Calculated properties

Formula & Space group & System & measured & Theory & Remark & Result \\
\hline
YZn3N3 & P63/m & - & - & hybrid DFT (HSE06) & - & net spin moment 0.00 Bohr magnetons per atom \\
Bi2Cu8S9 & R-3m & - & - & DFT (r2SCAN) & - & formation energy per atom -0.28 eV per atom \\
Zn₂MnO₄ & Imma & - & - & DFT-PBE & - & density 5.52 g/cm3; E_compound − E_competing phases 22 meV per atom; cohesive energy (E_coh) 4.18 eV per atom \\
magnesium thiochromite (MgCr₂S₄) & Fd3̄m & - & - & DFT (r2SCAN) & - & net spin moment 0.86 Bohr magnetons per atom \\
NiPd₂Be₂ & I4/mmm & - & - & DFT (r2SCAN) & - & volume per atom 10.9 Å^3/atom \\
Al₃AsP₂ & P4₂/mmc & - & - & DFT (r2SCAN) & - & volume per atom 26.2 Å^3/atom \\
indium monoselenide (InSe) & C2/m & - & InSe (R3m): formation enthalpy = -118 kJ/mol (powder, 298 K, standard enthalpy from Barin's thermochemical tables) & vdW-DF3-opt2 & - & formation energy per atom -0.43 eV per atom \\
Li5EuGe2 & R-3m & - & - & r2SCAN+rVV10 & - & shear modulus G 16.5 GPa; Young's modulus 42 GPa \\
Ni2TiTcO6 & R-3 & transition: Néel & - & PBE linear response, Monte Carlo & - & T_N (linear response) 473 K \\
ErCo₂B₂ & Fddd & - & - & DFT-PBE & 4f moments left out & net spin moment 0.00 Bohr magnetons per atom \\
AgPbTe₂ & R3̄m & - & - & DFT-PBE & - & formation energy per atom -0.16 eV per atom \\
TiVF₆ & P312 & - & - & hybrid DFT (HSE06) & - & theoretical E_gap 1.77 eV \\
cobalt metasilicate (CoSiO₃) & C2/c & - & CoSiO3 (Pbca): volume = 10.62 Å³/atom (diffraction) & r2SCAN+U & - & volume per atom 10.9 Å^3/atom \\
Tl3BiBr6 & P21/c & - & - & DFT-PBE & - & density 5.51 g/cm3; E_compound − E_competing phases -13 meV per atom; cohesive energy (E_coh) 2.53 eV per atom \\
La₂Sb & I4/mmm & - & formation enthalpy = -293.8 kJ/mol, or -1.015 eV/atom (300 K, direct-reaction isoperibol calorimetry) & DFT (r2SCAN) & - & formation energy per atom -1.08 eV per atom \\
GdMgAu₅ & I4̄m2 & - & - & DFT (r2SCAN) & - & density 14.34 g/cm3; E_compound − E_competing phases 2 meV per atom; cohesive energy (E_coh) 3.88 eV per atom; DOS at the Fermi level 0.35 per eV per atom \\
LaMn₄Th₃N₈ & P4/mmm & - & - & DFT (r2SCAN) & - & volume per atom 13.2 Å^3/atom \\
La(OH)₃·5H₂O & Cm & compare: mixture & - & RPBE against the same mixture & - & RPBE formation energy with respect to the mixture of competing phases 2 meV per atom \\
LuHCl₂ & P6₃/mmc & - & - & rev-vdW-DF2 & - & formation energy per atom -1.86 eV per atom \\
Ba₂CrOsO₆ & P6₃/mmc & - & - & r2SCAN+U & - & net spin moment 0.00 Bohr magnetons per atom \\
KFeCl₃ & Pnma & - & - & r2SCAN+U & the magnetic order is undecided & net spin moment 0.00 Bohr magnetons per atom \\
ScCm₃O₆ & P2₁/c & - & - & hybrid DFT (HSE06) & - & theoretical lowest direct bandgap 4.64 eV \\
CsFe(SO₄)₂ & P3̄ & - & - & r2SCAN+U & - & incompressibility 29 GPa \\
CsCuS & Cmcm & - & - & r2SCAN, on the structure from r2SCAN+rVV10, of the electrons alone & - & refractive index n (r2SCAN) 2.002; r²SCAN-calculated refractive index anisotropy Δn 0.547 \\